Calculated properties

* NaTiF4 (space group Fdd2): r2SCAN+U largest atom-resolved magnetic moment 0.70 Bohr magnetons, volume magnetization μ_0M 0.15 T, energy gain of the FM state over the most stable alternative spin configuration 3 meV per magnetic atom
* hexagonal Cs₂NiPdCl₆ (space group P-6m2): r2SCAN+U largest atom-resolved magnetic moment 1.62 Bohr magnetons, volume magnetization μ_0M 0.00 T
* FeCoSi (space group Pnma): PBE largest atom-resolved magnetic moment 1.91 Bohr magnetons, volume magnetization μ_0M 0.84 T, abs((N_↑ − N_↓)/(N_↑ + N_↓)) at E_F 47 %, energy gain of the FM state over the most stable alternative spin configuration 17 meV per magnetic atom
* tetragonal EuAu₂P₂ (space group I4/mmm): r2SCAN largest atom-resolved magnetic moment 6.81 Bohr magnetons, volume magnetization μ_0M 0.00 T, abs((N_↑ − N_↓)/(N_↑ + N_↓)) at E_F 0.0 %, energy gain of the FM state over the most stable alternative spin configuration -5 meV per magnetic atom
* orthorhombic manganese(III) oxide (Mn₂O₃) (space group Pbcn): r2SCAN+rVV10 largest atom-resolved magnetic moment 3.17 Bohr magnetons, volume magnetization μ_0M 0.00 T, energy gain of the FM state over the most stable alternative spin configuration -47.7 meV per magnetic atom; vs expt.: Mn2O3 (Pbca): ordered moment 4.2 μB (for Mn, 2 K, neutron powder diffraction)
* GdSbO4 (space group I41/a): r2SCAN largest atom-resolved magnetic moment 6.89 Bohr magnetons, volume magnetization μ_0M 0.00 T, energy gain of the FM state over the most stable alternative spin configuration -1 meV per magnetic atom
* Sr7Cr2H2O9 (space group Immm): r2SCAN+U+rVV10 largest atom-resolved magnetic moment 2.16 Bohr magnetons, volume magnetization μ_0M 0.00 T, energy gain of the FM state over the most stable alternative spin configuration -147 meV per magnetic atom
* tetragonal Mg₃Zr₅ (space group I4/mmm): r2SCAN largest atom-resolved magnetic moment 0.25 Bohr magnetons, volume magnetization μ_0M 0.00 T, abs((N_↑ − N_↓)/(N_↑ + N_↓)) at E_F 0.0 %, energy gain of the FM state over the most stable alternative spin configuration -0.4 meV per magnetic atom
* Mn2Ge (space group P63/mmc): r2SCAN largest atom-resolved magnetic moment 3.69 Bohr magnetons, volume magnetization μ_0M 0.00 T, abs((N_↑ − N_↓)/(N_↑ + N_↓)) at E_F 0.0 %, energy gain of the FM state over the most stable alternative spin configuration -58 meV per magnetic atom
* orthorhombic LiGdBi (space group Pnma): r2SCAN+rVV10 largest atom-resolved magnetic moment 7.48 Bohr magnetons, volume magnetization μ_0M 1.26 T, abs((N_↑ − N_↓)/(N_↑ + N_↓)) at E_F 93 %, energy gain of the FM state over the most stable alternative spin configuration 52 meV per magnetic atom
* tetragonal KMn₄Sb₂As (space group P4/mmm): r2SCAN largest atom-resolved magnetic moment 4.08 Bohr magnetons, volume magnetization μ_0M 0.00 T, energy gain of the FM state over the most stable alternative spin configuration -316 meV per magnetic atom
* tetragonal La₂MnRuGe₂ (space group P4/nmm): r2SCAN largest atom-resolved magnetic moment 3.87 Bohr magnetons, volume magnetization μ_0M 0.00 T, abs((N_↑ − N_↓)/(N_↑ + N_↓)) at E_F 0.0 %, energy gain of the FM state over the most stable alternative spin configuration -126 meV per magnetic atom
* tetragonal Zn₃Ni₃Co₂Se₈ (space group P-4): r2SCAN largest atom-resolved magnetic moment 2.25 Bohr magnetons, volume magnetization μ_0M 0.00 T, abs((N_↑ − N_↓)/(N_↑ + N_↓)) at E_F 99 %
* MgV3O6 (space group P1): r2SCAN+U largest atom-resolved magnetic moment 1.48 Bohr magnetons, volume magnetization μ_0M 0.58 T, energy gain of the FM state over the most stable alternative spin configuration 8.3 meV per magnetic atom
* CeIr3B (space group Pm-3m): PBE largest atom-resolved magnetic moment 0.24 Bohr magnetons, volume magnetization μ_0M 0.03 T, abs((N_↑ − N_↓)/(N_↑ + N_↓)) at E_F 64 %, energy gain of the FM state over the most stable alternative spin configuration 2 meV per magnetic atom
* YCo2Sn (space group Fm-3m): r2SCAN largest atom-resolved magnetic moment 1.48 Bohr magnetons, volume magnetization μ_0M 0.00 T, abs((N_↑ − N_↓)/(N_↑ + N_↓)) at E_F 0.0 %, energy gain of the FM state over the most stable alternative spin configuration -123 meV per magnetic atom
* VO (space group R-3m): r2SCAN+U largest atom-resolved magnetic moment 2.18 Bohr magnetons, volume magnetization μ_0M 0.00 T, energy gain of the FM state over the most stable alternative spin configuration -382 meV per magnetic atom
* triclinic KCu₂F₄ (space group P-1): r2SCAN+rVV10 (remark: the magnetic order is undecided) largest atom-resolved magnetic moment 0.44 Bohr magnetons, volume magnetization μ_0M 0.11 T, abs((N_↑ − N_↓)/(N_↑ + N_↓)) at E_F 100 %, energy gain of the FM state over the most stable alternative spin configuration 0.0 meV per magnetic atom
* rhombohedral Ac₂FeCrO₆ (space group R-3): r2SCANh largest atom-resolved magnetic moment 3.97 Bohr magnetons, volume magnetization μ_0M 0.19 T, energy gain of the FM state over the most stable alternative spin configuration -14 meV per magnetic atom
* tetragonal TmCrO₄ (space group I4₁/amd): r2SCAN+U (remark: 4f moments left out) largest atom-resolved magnetic moment 0.81 Bohr magnetons, volume magnetization μ_0M 0.15 T, energy gain of the FM state over the most stable alternative spin configuration 5 meV per magnetic atom
* Ca2CoGaO5 (space group P1): r2SCAN+U largest atom-resolved magnetic moment 2.85 Bohr magnetons, volume magnetization μ_0M 0.00 T, energy gain of the FM state over the most stable alternative spin configuration -4 meV per magnetic atom
* cubic Cu₃Co₄O₁₂ (space group Im-3): PBE largest atom-resolved magnetic moment 0.93 Bohr magnetons, volume magnetization μ_0M 0.38 T, abs((N_↑ − N_↓)/(N_↑ + N_↓)) at E_F 25 %, energy gain of the FM state over the most stable alternative spin configuration 36 meV per magnetic atom
* tetragonal YTiGe (space group I4/mmm): PBE largest atom-resolved magnetic moment 0.78 Bohr magnetons, volume magnetization μ_0M 0.28 T, abs((N_↑ − N_↓)/(N_↑ + N_↓)) at E_F 6 %, energy gain of the FM state over the most stable alternative spin configuration 21 meV per magnetic atom
* hexagonal Cr₂AgC (space group P-6m2): r2SCAN largest atom-resolved magnetic moment 3.83 Bohr magnetons, volume magnetization μ_0M 0.00 T, abs((N_↑ − N_↓)/(N_↑ + N_↓)) at E_F 0.0 %, energy gain of the FM state over the most stable alternative spin configuration -102 meV per magnetic atom
* orthorhombic Gd₄P₂Se₃ (space group Immm): PBE largest atom-resolved magnetic moment 6.91 Bohr magnetons, volume magnetization μ_0M 0.00 T, energy gain of the FM state over the most stable alternative spin configuration -5 meV per magnetic atom
* Sr7Mn3F20 (space group R-3m): r2SCAN+U largest atom-resolved magnetic moment 4.24 Bohr magnetons, volume magnetization μ_0M 0.00 T, energy gain of the FM state over the most stable alternative spin configuration -2 meV per magnetic atom
* orthorhombic Sr₂Fe₃NiAs₄ (space group Ccce): r2SCAN largest atom-resolved magnetic moment 2.83 Bohr magnetons, volume magnetization μ_0M 0.00 T, abs((N_↑ − N_↓)/(N_↑ + N_↓)) at E_F 0.0 %, energy gain of the FM state over the most stable alternative spin configuration -201 meV per magnetic atom
* CsPbGdS4 (space group P21): r2SCAN+rVV10 largest atom-resolved magnetic moment 6.99 Bohr magnetons, volume magnetization μ_0M 0.00 T, energy gain of the FM state over the most stable alternative spin configuration -1 meV per magnetic atom
* hexagonal U₃TiSb₅ (space group P6₃/mcm): r2SCAN (remark: the magnetic order is undecided) largest atom-resolved magnetic moment 2.52 Bohr magnetons, volume magnetization μ_0M 0.41 T, abs((N_↑ − N_↓)/(N_↑ + N_↓)) at E_F 59 %, energy gain of the FM state over the most stable alternative spin configuration 3 meV per magnetic atom
* monoclinic CoThI₄Br₂ (space group C2/m): r2SCAN+U largest atom-resolved magnetic moment 2.60 Bohr magnetons, volume magnetization μ_0M 0.00 T, energy gain of the FM state over the most stable alternative spin configuration -2 meV per magnetic atom
* FeF3 (space group Cmcm): r2SCAN+U largest atom-resolved magnetic moment 4.08 Bohr magnetons, volume magnetization μ_0M 0.00 T, energy gain of the FM state over the most stable alternative spin configuration -50 meV per magnetic atom; vs expt.: FeF3 (R-3c): saturation magnetisation 0.004 T (300 K, weak net moment of antiferromagnet); FeF3 (pyrochlore, Fd-3m): ordered moment 3.32 μB (for Fe, neutron diffraction)
* V3Fe2RuSb3 (space group Imm2): r2SCAN+rVV10 largest atom-resolved magnetic moment 1.53 Bohr magnetons, volume magnetization μ_0M 0.00 T, abs((N_↑ − N_↓)/(N_↑ + N_↓)) at E_F 100 %